DFT results

[PBEsol] PtCo4Ni3 (space group Pmm2), -1% biaxial strain in the (010) plane: calculated E_gap = 0.0 eV
[HSE06] InTlNa2Br4 (space group P2/m), P2/m order with 62% unlike pairs: calculated E_gap = 1.8 eV
[PBEsol+DMFT] FeNiSe2 (space group Pnnm): calculated E_gap = 0.0 eV
[LDA] C3H3BrN2O3 (space group P21/m), +1% biaxial strain in the (100) plane, other dimensions held: calculated E_gap = 3.2 eV
[GW (G0W0 from r²SCAN)] BiSbSe2Te (space group P3m1): calculated E_gap = 0.9 eV; vs experimental value: BiSbSe2Te (alloy, R-3m): band gap = 0.26 eV (5 K, onset of infrared transmittance)
[vdW-DF2] ScNb4Fe5 (space group P4/mmm), +1.2% uniaxial strain along [100]: calculated E_gap = 0.0 eV
[TASK] TaLaN2O (space group Fmmm): calculated E_gap = 1.3 eV; vs experimental value: TaLaN2O (C2/m): band gap = 1.99 eV (powder, diffuse reflectance)
[PBEsol] IrCoTi2Ge2 (space group Pmc21): calculated E_gap = 0.0 eV
[DD-r²SCANH] C10H5ClO3 (space group P-1), at 6 GPa: calculated E_gap = 4.7 eV
[HSE06] Zn4PbS2Te3 (space group Cm), on the lattice of CdZn4S2Te3: calculated E_gap = 2.0 eV
[r2SCAN] In4Cu3Ni5 (space group P3m1), at 16 GPa: calculated E_gap = 0.0 eV
[HISS] NbTa4CrSi6 (space group P2/m): calculated E_gap = 0.0 eV
[HSE12s] CuMo4GeC2 (space group P-6m2), on the lattice of Mo4AuGeC2: calculated E_gap = 0.0 eV
[HSE06+D3] P2TeS8 (space group C2/m): calculated E_gap = 1.8 eV
[r2SCAN] Ga3Sb4BN8 (space group P3m1), on the lattice of Ga3Al4BN8: calculated E_gap = 0.0 eV
[HSE06] FeRe3 (space group P63/mmc): calculated E_gap = 0.0 eV
[r²SCAN+D3(BJ)] LiO2Br (space group P42/ncm), +2.4% biaxial strain in the (001) plane, other dimensions held: calculated E_gap = 2.1 eV
[HSE06] In3Ag2Au4 (space group C2/m): calculated E_gap = 0.0 eV
[PBEsol+SOC] ordered Rb0.5Na0.5PbBi (space group P3m1): calculated E_gap = 0.0 eV
[HSE06+D3(BJ)] P4S9 (space group P21/c), +1% uniaxial strain along [100]: calculated E_gap = 3.5 eV
[optB88-vdW] Cu3AsTe4 (space group I-42m): calculated E_gap = 0.0 eV
[HSE06@PBE] monoclinic ZrO2 (space group P21/c): calculated E_gap = 5.6 eV; vs experimental value: band gap = 5.5 eV
[r²SCAN+rVV10] CdSrS2O8 (space group R-3): calculated E_gap = 5.2 eV
[r2SCAN] Co3PdSc4 (space group R-3m): calculated E_gap = 0.0 eV
[SCAN] spinel Rh2CuSe4: calculated E_gap = 0.0 eV; vs experimental value: band gap = 0 eV (a metal, no gap)
[HSE06] NaScS2O8 (space group C2/m): calculated E_gap = 6.1 eV
[PBEsol] HgCoF2 (space group R-3m), spins up-up-down-down: calculated E_gap = 0.0 eV
[GFN1-xTB (tight binding)] Ti3PbO7 (space group P21/m), +3% uniaxial strain along [010]: calculated E_gap = 1.5 eV
[HSE06] AlLaPbS4 (space group P21/m), on the lattice of BaLaAlS4: calculated E_gap = 3.1 eV
[HSE06] Zn2Cd4MgTe7 (space group Imm2), -1% uniaxial strain along [100]: calculated E_gap = 1.8 eV
[PBEsol] CuMgRbTe2 (space group I-4m2): calculated E_gap = 1.6 eV
[HSE06] ordered In0.75Ga0.25P0.5Sb0.5 (space group Cm): calculated E_gap = 0.3 eV